- NbFeLaBaO6 in Cm: SevenNet-0 (machine-learned potential) average volume per atom 13.9 A^3/atom
- GaPdRhMn in F-43m: OFR2 average volume per atom 13.8 A^3/atom
- La3Au2Pb4 in C2/m: GGA-PBEsol average volume per atom 28.3 A^3/atom
- IrTiHf2O8 in C2/m: PET-OMat-S (machine-learned potential) average volume per atom 11.9 A^3/atom
- Ni5Fe in P4/mmm, (001)-plane biaxial strain: +3%: EAM (force field) average volume per atom 10.9 A^3/atom
- C6H7N3OS in P21/c, under 2 GPa pressure: LDA average volume per atom 8.7 A^3/atom [measured: C6H7N3OS (P21/c) at ambient pressure: volume = 9.96 Å³/atom (294 K, diffraction)]
- Ba2ErNbO6 in Fm-3m: MACE-MPA-0 (machine-learned potential) average volume per atom 15.4 A^3/atom
- CsHTe in P21/m, at 2 GPa: BEEF-vdW average volume per atom 32.9 A^3/atom
- In2ScSe4 in Imma: GGA-PBEsol average volume per atom 26.4 A^3/atom
- Nb2WCo4Ni in Pmmm: PET-OMat-S (machine-learned potential) average volume per atom 13.0 A^3/atom
- Al2Co2IrFeTi2 in P-4m2: r²SCAN (remark: doubtful) average volume per atom 12.8 A^3/atom
- Pd5Mn in Cmmm: MACE-MPA-0 (machine-learned potential) average volume per atom 15.4 A^3/atom